With HSE, we obtain for orthorhombic SnO (tin monoxide) (Pca21, No. 29) a calculated band gap E_g of 2.35 eV. In experiments on SnO (P4/nmm), the band gap is 0.7 eV. With r²SCAN+U, we obtain for triclinic Cs3NiO2(O2)2 (P-1, No. 2) a calculated band gap E_g of 0.50 eV. With r²SCAN+rVV10, we obtain for tetragonal PbSe (lead selenide) (I4/m, No. 87) a calculated band gap E_g of 0.90 eV. Measurements on PbSe (cubic, Fm-3m) find a band gap of 0.28 eV (direct). With r²SCAN, we obtain for tetragonal Cs2Ag2Te2Cl (I4/mmm, No. 139) a calculated band gap E_g of 0.00 eV. Calculations on orthorhombic Lu2BiGaO6 (Cmc21, No. 36) with HSE yield a calculated band gap E_g of 4.24 eV. With r²SCAN, we obtain for hexagonal TiTaAl (P63/mmc, No. 194) a calculated band gap E_g of 0.00 eV. Calculations on SnP2S6 (R3) with HSE yield a calculated band gap E_g of 2.02 eV. Measurements on SnP2S6 (R3) find a band gap of 2.3 eV (layered rhombohedral R3, single crystal, UV-Vis-NIR transmission). With an optimally tuned hybrid with spin-orbit coupling, we obtain for tetragonal NbBO4 (I41/amd, No. 141) a calculated band gap E_g of 4.73 eV. With HSE06+D3, we obtain for monoclinic MgSO4·H2O (C2/c, No. 15) a calculated band gap E_g of 7.84 eV. Calculations on orthorhombic K2LaBr5 (Pnma, No. 62) with HSE yield a calculated band gap E_g of 5.28 eV. With HSE, we obtain for Rb2Ba2W3O12 (C2) a calculated band gap E_g of 5.94 eV. With HSE, we obtain for cubic Bi2CdSe4 (Fd-3m, No. 227) a calculated band gap E_g of 0.97 eV. With HSE, we obtain for hexagonal AuScO2 (P63/mmc, No. 194) a calculated band gap E_g of 2.97 eV. With GGA-PBE, we obtain for Na2ZnSn5 (I-42d) a calculated band gap E_g of 0.00 eV. Calculations on triclinic Pr2NiGaO6 (P-1, No. 2) with r²SCAN (remark: 4f levels left out) yield a calculated band gap E_g of 0.92 eV. With HSEsol, we obtain for orthorhombic K2NaAlP2 (Ibam, No. 72) a calculated band gap E_g of 2.39 eV. With r²SCAN, we obtain for rhombohedral WRe2Rh2 (R-3m, No. 166) (NM calculation) a calculated band gap E_g of 0.00 eV. With GGA-PBEsol, we obtain for Ra2BaUO6 (P1) a calculated band gap E_g of 2.32 eV. With HSE, we obtain for orthorhombic OsSi2P4 (Cmc21, No. 36) a calculated band gap E_g of 1.26 eV. With r²SCAN+U, we obtain for rhombohedral CaFe2TeF4 (R-3m, No. 166) a calculated band gap E_g of 1.44 eV. Calculations on orthorhombic BaSrHf2O6 (Pmma, No. 51) with r²SCAN yield a calculated band gap E_g of 4.43 eV. Calculations on orthorhombic Ni6P (Cmcm, No. 63) with GGA-PBE yield a calculated band gap E_g of 0.00 eV. With HSE, we obtain for monoclinic Lu2TaNbO8 (P2, No. 3) a calculated band gap E_g of 5.16 eV. Calculations on tetragonal CuCo2O4 (copper cobaltite) (I41/amd, No. 141) with r²SCANh yield a calculated band gap E_g of 1.72 eV. In experiments on CuCo2O4 (spinel, Fd-3m), the optical gap is 1.38 eV (powder, direct transition, 32 nm crystallites, diffuse reflectance). With HSE, we obtain for orthorhombic ZnS (zinc sulfide) (Pmn21, No. 31) a calculated band gap E_g of 3.46 eV. Measurements on ZnS (phase not stated) find a band gap of 3.8 eV (direct). With GW (G0W0@r²SCAN), we obtain for trigonal SrSO4·H2O (P32, No. 145) (start: r²SCAN) a calculated band gap E_g of 9.45 eV. Calculations on trigonal Na7SnAs (P3m1, No. 156) with GGA-PBE yield a calculated band gap E_g of 0.00 eV. With HSE06 with spin-orbit coupling, we obtain for monoclinic RbBiP2S6 (P21, No. 4) a calculated band gap E_g of 2.40 eV. With r²SCAN, we obtain for rhombohedral Sr2Ni3Si3P6 (R32, No. 155) a calculated band gap E_g of 0.00 eV. Calculations on triclinic NaH2P3O6F6 (P1, No. 1) with evGW0 yield a calculated band gap E_g of 10.93 eV. With GGA-PBE, we obtain for cubic TmPd2In (Fm-3m, No. 225) (remark: 4f levels left out) a calculated band gap E_g of 0.00 eV. Calculations on cubic Yb2ScTaO6 (Fm-3m, No. 225) with r²SCAN yield a calculated band gap E_g of 0.32 eV.